Crystal & Symmetry & System & Theory & Result & lab value \\
\hline
hexagonal lithium iodate & P6_3 & uniaxially strained by -1% along [0001] & GGA-PBEsol & lowest optical phonon at the zone centre (negative if imaginary) 114.7 cm⁻¹; mean electronic relative permittivity 4.121; long-wavelength refractive index (mean over directions) 2.030; birefringence (extraordinary less ordinary index) -0.135 & unstrained LiIO3 (P63): electronic permittivity 3.61 (in the basal plane, measured optical dielectric tensor); unstrained LiIO3 (hexagonal, P63): refractive index 1.883 (at 633 nm); unstrained LiIO3 (α, P63): size of the birefringence 0.1406 (single crystal, at 1060 nm) \\
tetragonal Ru2CoNiAl4 & P4/mmm & P4/mmm atomic arrangement with 33% mixed pairs & vdW-DF2 & volume 13.4 Å³/atom & - \\
inverse Heusler Mn2CoGe & F-43m & (001)-plane biaxial strain: -2.25%, cell clamped out of plane & GGA-PBEsol & orbital moment of the most magnetic element 0.016 μB; energy relative to the unstrained cell 18.13 meV/atom; mean in-plane stress, positive in tension -11.86 GPa & - \\
tetragonal VAg8 & I4/mmm & - & LDA & density of states within about 0.2 eV of the Fermi level 0.707 states/eV per atom; spin polarisation near the Fermi level 49.58 %; largest spin moment on one atom 2.823 μB & - \\